Compound, Space group, System, experimental value, Theory, Remark, Result
wurtzite copper(I) chloride (11-20) surface, P6_3mc, 3.7 Å thin film, -, GGA-PBEsol, -, surface energy γ 0.12 J m⁻²
SnGe2SiO8, C2, "point defect Sb_Ge, 1-in-4 replacement", -, GGA-PBEsol, -, total magnetization of the cell 1 μB; largest local magnetic moment (spin contribution) 0.216 μB
L12-ordered Pd3Co, -, -, -, GGA-PBE, -, mass per unit volume 10.84 g/cm3; average nearest-neighbour interatomic distance 2.736 Å; unit-cell edge length a 3.869 Å; mean Pd–neighbor distance (12 nearest neighbors) 2.736 Å; mean Co–neighbor distance (12 nearest neighbors) 2.736 Å
titanium dioxide (TiO2), Pnma, "point defect Li_i×, supercell of 24 atoms, under oxygen-rich conditions", -, optB88-vdW, doubtful: it includes the strain energy of another functional's geometry, formation energy -1.38 eV
molybdenum ditelluride (MoTe2), -, two-dimensional (2D) nanosheet, -, HSE, -, ionization potential 5.21 eV
Mo2Nb (10-10) surface, P-3m1, 10.5 Å thin film, -, AM05, "doubtful: the cells may differ in a second way, such as a distortion that only some of them made, so their differences needn't come from the stated change", surface energy γ 2.74 J m⁻²
lanthanum lutetium oxide (LaLuO3), P3m1, "(11-20) facet, 3.8 Å thin film", "bulk LaLuO3 (perovskite, Pnma): optical gap 5.6 eV", HSE06@PBE, -, calculated Eg 4.44 eV
Fe2As, P4/nmm, -, -, LDA, -, total magnetic moment per atom 0.98 μB/atom
GaInSeTe, -, "point defect V_Te× in a sheet, 36-atom supercell, elemental reference states", -, GGA-PBEsol, -, formation energy 0.77 eV
211 MAX phase vanadium aluminum carbide, -, -, "formation enthalpy -0.4879 eV/atom (298 K, from measured equilibrium temperature)", GGA-PBEsol, -, formation energy -0.58 eV per atom
VNbMn2O7, Cm, -, -, GGA-PBE, -, orientationally averaged effective hole mass (harmonic average) 1.208 m_0; largest local magnetic moment (spin contribution) 4.274 μB
orthorhombic ruthenium diboride (100) surface, -, 14.2 Å thin film, -, GGA-PBEsol, -, surface energy γ 2.90 J m⁻²